Computed values

Nb4Ta2C3 (space group C2/m) / PET-OMAD-S (machine-learned potential) / bulk modulus B$_{0}$: 201 GPa
GaTe, sheet, +4% uniaxial strain in its plane, at right angles to a shortest lattice vector / PBEsol+D3 / valence band maximum below the vacuum level: 5.23 eV
Ir$_{3}$Pa (space group Pm$\bar{3}$m, No. 221) / PET-MAD-S 1.6 (machine-learned potential) (remark: without LO-TO splitting) / ω$_{max}$(Γ): 161 1/cm
spinel Mn$_{2}$ZnO$_{4}$, +1.2% uniaxial strain along [001] / PBE (remark: not the ground state) / magnetic moment per atom: 1.14 Bohr magnetons per atom
Si$_{4}$CSn$_{3}$ (space group Pm, No. 6) / r²SCAN+rVV10 / calculated VBM–CBM gap: 0.00 eV
HfW$_{3}$S$_{8}$ (space group P$\bar{6}$m2, No. 187) / LDA (remark: doubtful: it includes the strain energy of another functional's geometry) / E$_{form}$: -1.08 eV per atom
PbTeO$_{3}$ (space group P2$_{1}$/m, No. 11), -2% uniaxial strain along [010] / SevenNet-0 (machine-learned potential) / volume per atom: 18.0 Å3/atom [experiment: unstrained PbTeO3 (C2/c): volume = 17.46 Å³/atom (295 K, diffraction)]
RhMo (space group R$\bar{3}$m, No. 166) / PET-OMAD-S (machine-learned potential) (remark: without LO-TO splitting) / ω$_{max}$(Γ): 184 1/cm
Ga$_{5}$P$_{3}$As$_{2}$ (space group Imm2, No. 44) / PET-OMAD-S+D3(BJ) (machine-learned potential) / Voigt–Reuss–Hill shear modulus: 42.63 GPa / Young's modulus (Voigt–Reuss–Hill average): 108.2 GPa / Voigt-Reuss-Hill Poisson ratio ν$_{VRH}$: 0.269 / theoretical Vickers hardness (H$_{v}$, empirical model): 6.437 GPa / polycrystalline longitudinal sound velocity: 5.304 km s⁻¹ / polycrystalline shear wave velocity: 2.981 km s⁻¹
MnTe (space group P6$_{3}$/mmc, No. 194) / PBE (remark: doubtful) / mean density of states in a window of roughly ±0.2 eV centred on E$_{F}$: 0.328 states/eV per atom
SnSi$_{4}$Ge$_{5}$ (space group R3m, No. 160), -1% biaxial strain in the (11-20) plane / MACE-MPA-0 (machine-learned potential) / volume per atom: 22.8 Å3/atom
TiPbCaSrO$_{6}$ (space group I$\bar{4}$, No. 82), -0.75% biaxial strain in the (001) plane / HSE06 (remark: doubtful: it includes the strain energy of another functional's geometry) / strain-induced change in total energy: 1.597 meV per atom
SnMg$_{2}$SiN$_{4}$ (space group I$\bar{4}$, No. 82), +1.5% uniaxial strain along [100] / LDA / lattice parameter c: 8.673 Å / volumetric mass density: 4.354 g/cm3 / mean NN distance: 1.875 Å / minimum first-shell distance around Mg: 2.058 Å / longest Mg–neighbour distance in the first coordination sphere: 2.104 Å / average transverse strain: -0.535 %
PbHf$_{2}$Sr$_{3}$O$_{9}$ (space group P$\bar{3}$m1, No. 164) / SevenNet-0 (machine-learned potential) / wavenumber of the lowest-lying optical phonon at the Brillouin zone centre (negative if imaginary): -141.8 1/cm
ZnPdMg$_{2}$ (space group P4/mmm, No. 123), -3% uniaxial strain along [110], other dimensions held / PBEsol (remark: without LO-TO splitting) / ω$_{max}$(Γ): 305 1/cm
InBNSb (space group P3m1), +0.75% biaxial strain in the (11-20) plane / PBEsol (remark: doubtful) / Fermi-surface average of v$_{F}$: 3.817 10⁵ m/s